| Formula | Space group | System | Functional | Remark | Result | observed |
|---|---|---|---|---|---|---|
| Hf2TiZrN4 | I-4m2 | on the lattice of Hf2TiNbN4 | PBEsol | - | electron-phonon resistivity at 300 K 15.2 micro-ohm cm | - |
| gallium arsenide (GaAs) | - | +2.4% uniaxial strain along [110], other dimensions held | GW (G₀W₀@PBE) | - | calculated band gap 0.82 eV | unstrained GaAs (zincblende, F-43m): band gap = 1.43 eV |
| zirconium indium nitride (ZrInN2) | No. 129 | 2 + 2 superlattice | MACE-MPA-0 (machine-learned potential) | - | heat of formation -0.65 eV per atom | - |
| AlB2N3 | No. 119 | - | PBEsol+D3(BJ) | - | average electron effective mass 0.43 m_e | - |
| sodium germanide (NaGe2) | No. 164 | on the lattice of SrGe2 | r2SCAN+D3(BJ) | - | density of states within about 0.2 eV of the Fermi energy 0.426 states/eV per atom; Fermi velocity averaged over the Fermi surface 5.063 10⁵ m/s | - |
| hcp K | - | - | r2SCAN | doubtful | ΔE vs. BCC -5.96 meV per atom | - |
| L12 Pt3In | - | - | PBEsol | - | density of states within about 0.2 eV of the Fermi energy 0.750 states/eV per atom; Fermi velocity averaged over the Fermi surface 3.922 10⁵ m/s; ħω_p (directional average) 4.945 eV; directionally averaged resistivity–mean free path product 9.394 10⁻¹⁶ Ω m² | - |
| B4 MgSe | - | - | MS2 | - | average electron effective mass 0.22 m_e | - |
| indium scandium nitride (InSc2N3) | No. 119 | - | PBE | - | calculated minimum direct energy gap 1.809 eV | - |
| Ge | - | at 6 GPa | MS2 | - | volume per atom 21.3 Å³ per atom | Ge (Fd-3m) at ambient pressure: volume = 22.63 Å³/atom (diffraction) |
| Cd4SeS3 | No. 215 | - | PBEsol | - | volume per atom 25.6 Å³ per atom | - |
| intermetallic NbMo2 | No. 139 | - | LDA | - | bulk modulus 261 GPa | - |
| GaAlN2 | P4/mmm | -1% uniaxial strain along [001] | PBEsol | - | lattice constant a 2.936 Å; c lattice constant 4.101 Å; ρ 5.856 g/cm³; average distance from each atom to its closest neighbor 2.051 Å; shortest center-to-vertex distance in the Al coordination polyhedron 2.051 Å; longest Al–neighbour distance in the first coordination sphere 2.076 Å | - |
| HfZrSi2O8 | No. 119 | - | HSEsol | doubtful: it includes the strain energy of another functional's geometry | mixing enthalpy with respect to I41/amd HfSiO4 and I41/amd ZrSiO4 0.617 meV per atom | - |
| rhodium oxide (RhO2) | No. 136 | at 3 GPa | r2SCAN | - | volume per atom 10.2 Å³ per atom | - |
| magnesium cadmium telluride (MgCdTe2) | No. 156 | - | PBEsol | - | lattice constant a 4.575 Å; c lattice constant 7.463 Å; ρ 4.810 g/cm³; average distance from each atom to its closest neighbor 2.796 Å | - |